First-principles data

formula	space group	case	theory	remark	calculated bandgap [eV]	expt.
ordered Zr₀.₅Hf₀.₅Zn₂	F4̄3m, No. 216	-	LDA	-	0.0	-
half-Heusler TiIrSb	F4̄3m, No. 216	-	HSE06	-	1.7	optical gap = 2.4 eV (diffuse reflectance)
Pt2 Ru1 Sc3	P4/mmm, No. 123	-	SCAN	-	0.0	-
Hf2SnS4TeSe	Cm	-	HISS	-	0.0	-
C2 N2 Nb3 Ti1	I4/mmm, No. 139	-	HSE12s	-	0.0	-
Cl2 F1 O1 P1	P2₁/c, No. 14	at 2 GPa	evGW0@PBEsol	-	9.1	-
Ca3 In2 O6	I4/mmm, No. 139	-	DD-RSH-CAM	-	3.6	-
WRu2Zn	P4/mmm	-	HSE06	-	0.0	-
Ca1 Ni1 Rh1 Si2	I4̄m2, No. 119	-	HISS	-	0.0	-
Ag2 O6 P1 V1	C2/m, No. 12	+2% biaxial strain in the (010) plane, other dimensions held	PBEsol	-	1.4	-
Hf2 Mo1 N4 Zr1	Pmmm, No. 47	-	HSE06	-	0.0	-
InGa3As2P2	Amm2	-	PBEsol+D3(BJ)	-	0.4	-
TaRh	P4/mmm	on the lattice of TaPt	HSEsol	-	0.0	unstrained TaRh (phase not stated): band gap = 0 eV (a metal, no gap)
Al3PAs2	P3m1	at 3 GPa	LDA (VWN)	-	1.2	-
Mn4 Ru1 Ta1	F4̄3m, No. 216	+1% biaxial strain in the (111) plane	HSE06	-	0.0	-
Ba1 Pd1 Sn1	P6₃/mmc, No. 194	-	LDA	-	0.0	-
N1 Pt1 Ta3	Pmmm, No. 47	on the lattice of V3PtN	optB86b-vdW	-	0.0	-
Ba3Sc4O9	R-3	-	r²SCAN	doubtful: two programs disagree under PBEsol	4.0	-
Cu3 Hf1	Pm3̄m, No. 221	on the lattice of VCu3	HSE06	-	0.0	-
C2 Ta1 Zr1	Pmmn, No. 59	on the lattice of TaNbC2	AM05	-	0.0	-
Al2 Ba1 Zn2	P4/mmm, No. 123	-	HSE06	-	0.0	-
rock-salt GaTe	Fm-3m	-3% uniaxial strain along [111]	HISS+SOC	-	0.0	unstrained GaTe (layered, C2/m): band gap = 1.8 eV (0 K)
Ag1 In1	Amm2, No. 38	-	HSE06	-	0.0	-
Al3 Co1 Ge2 Sc3	P6̄2m, No. 189	-	LDA	-	0.0	-